1. Heusler Pd2ZrSn: r²SCAN+rVV10 E_f -0.78 eV atom⁻¹
2. hcp Hf (space group P63/mmc): optB86b-vdW elastic constant C33 204 GPa, elastic constant C44 51.3 GPa, elastic constant C66 57.0 GPa; vs lab value: C33 196.9 GPa (α, hcp, single crystal, 298 K, adiabatic), C44 55.7 GPa, C66 57.2 GPa (hcp, single crystal, 73 K, contains 4.1 mass% Zr)
3. orthorhombic WTe2 (space group Pmn21): r²SCAN+rVV10 W spin moment 0.00 Bohr magnetons
4. BeAl2O4 (space group Pnma): PET-OMAD, Reuss's bound at 300 K, on a structure that the potential relaxed and DFT didn't incompressibility 208 GPa; vs lab value: bulk modulus 240 GPa (single crystal, aggregate average of measured single-crystal elastic constants)